crystal & symmetry & theory & remark & result & experimental value \\
\hline
EuTcH8 & C2/m & r2SCAN meta-GGA & - & average volume per atom 8.4 A^3/atom & - \\
Rb2IrO3 & P21/m & r2SCAN meta-GGA & the magnetic order is undecided & largest local moment 0.35 μ_B; μ_0M_s 0.00 T; energy advantage of parallel spin alignment over the best alternative arrangement -1 meV per magnetic atom & - \\
NaZn4As3 & P-3m1 & r2SCAN meta-GGA & - & G 29 GPa; tensile modulus 74 GPa & - \\
AsBa$_{4}$BiO & I4mm & r2SCAN meta-GGA & - & average volume per atom 35.8 A^3/atom & - \\
ClCu$_{3}$I$_{2}$ & Cc & HSE06+D3 & - & ΔE$_{f}$ -0.37 eV per atom & - \\
MgAl2S4 & I-4 & HSE06 hybrid DFT & - & computed direct gap E$_{g}$^dir 4.57 eV; crystal density 2.19 g/cm^3; decomposition energy (negative if stable) 9 meV atom⁻¹ & MgAl2S4 (Pnma): band gap = 4.33 eV (single crystal, 13 K, optical absorption) \\
F$_{6}$IrRb & R$\bar{3}$ & r2SCAN meta-GGA & - & average volume per atom 15.8 A^3/atom & - \\
B$_{6}$EuMnRe & Imm2 & GGA-PBE & - & largest local moment 6.45 μ_B; μ_0M_s 0.67 T; abs((N_↑ − N_↓)/(N_↑ + N_↓)) at E$_{F}$ 41 %; energy advantage of parallel spin alignment over the best alternative arrangement -35 meV per magnetic atom & - \\